Calculated properties

## monoclinic GaInO3 (No. 12), (100) face, 12.7 Å film
hybrid DFT (HSE06) results
calculated E_g^dir: 3.468 eV
experiment: bulk GaInO3 (β-Ga2O3 type, C2/m): band gap = 3.3 eV (approximate)

## O2Si, (110) surface slab, about 12 Å thick
PBE0@PBE results
calculated E_g^dir: 6.667 eV

## zinc-blende AlP (F-43m), (110) surface, 17.4 Å film
PBE0@PBE results
calculated E_g^dir: 2.938 eV
experiment: bulk AlP (F-43m): smallest direct gap = 3.62 eV (experimental value from Madelung's handbook)

## SnSSe (Imma), (110) surface, 10.6 Å film
HSE06@PBE results
calculated E_g^dir: 1.363 eV

## CsInTe3 (No. 14), (010) face, 13.3 Å film
HSE06@PBE results
calculated E_g^dir: 1.849 eV

## Te5Se (P2), (100) surface, 17.4 Å film
HSE06@PBE results
calculated E_g^dir: 1.042 eV

## Hf2Se6Zr (No. 162), two-dimensional crystal, 2 layers
DFT (LDA) results
calculated E_g^dir: 1.140 eV

## Cl2NbS2 (No. 12)
PBE+D3(BJ) results
calculated E_g^dir: 1.340 eV